DFT results

Formula; Symmetry; System; Method; Remark; Result; observed
BaTb2Ir3Pt3; P-3m1; -; a learned potential, on a structure that the potential relaxed and DFT didn't; -; "volume after relaxation with a machine-learning interatomic potential instead of DFT 18.70 A^3/atom; MLFF formation energy E_form of the MLFF-optimised structure without DFT re-optimisation -0.797 eV/atom; energy relative to competing phases from a machine-learning potential, on a geometry optimized with the potential but not with DFT 54 meV per atom"; -
Mg4Cd4Se3S5; No. 115; -; LAK; -; formation energy from the elements -1.25 eV/atom; -
orthorhombic GeS2; No. 43; gallium replacing germanium (Ga_Ge); r2SCAN+rVV10, against HSE06's band edges; -; "deepest defect energy level (above the VBM or below the CBM, whichever is closer) 1.05 eV; dopant acceptor level above the VBM 1.05 eV"; -
Ti4GaAs; No. 187; -; r2SCAN; -; net magnetization 0.00 μB per atom; -
UHf2C3; No. 164; -; r2SCAN; -; "maximum on-site magnetic moment 0.99 Bohr magnetons; spontaneous magnetization 0.00 T; absolute spin polarisation at the Fermi level 0.00 %; energetic preference for ferromagnetism over the lowest-lying alternative ordering -12 meV per magnetic atom"; -
Ce3SbN; No. 194; -; r2SCAN; -; atomic volume 24.1 A^3/atom; -
Y3AsSe3; Immm; -; r2SCAN+rVV10; -; calculated band gap 0.00 eV; -
ordered Ta0.8Nb0.2Re; No. 6; (001) face; r2SCAN; -; surface formation energy 3.25 J/m²; -
Hf2ZrN; No. 65; (021) face; r2SCAN; -; surface formation energy 2.19 J/m²; -
tetragonal Mg2TiO4; -; (103) face; r2SCAN; may be polar; surface formation energy 1.57 J/m²; -
LaNi2P2; No. 139; (103) face, ISPIN = 1; r2SCAN; -; E_vac − EF 3.39 eV; -
IrSi; No. 198; (110) face; r2SCAN; -; E_vac − EF 4.98 eV; IrSi (Pnma): work function 5.08 eV (photoemission in UHV)
V2TeO7; P212121; -; DD-r2SCANH with spin-orbit coupling; -; calculated band gap 4.42 eV; -
BaSrTh2Sc4Pt2Ge2N2; No. 51; -; r2SCAN; -; calculated band gap 0.00 eV; -
Ta2CTe2; No. 166; -; rev-vdW-DF2; -; "crystal density 10.76 g/cm3; energy above the convex hull of competing phases 60 meV per atom; DOS at EF 0.21 per eV per atom"; -
Au8Ge7P9; Pc; -; r2SCAN; -; formation energy from the elements -0.14 eV/atom; -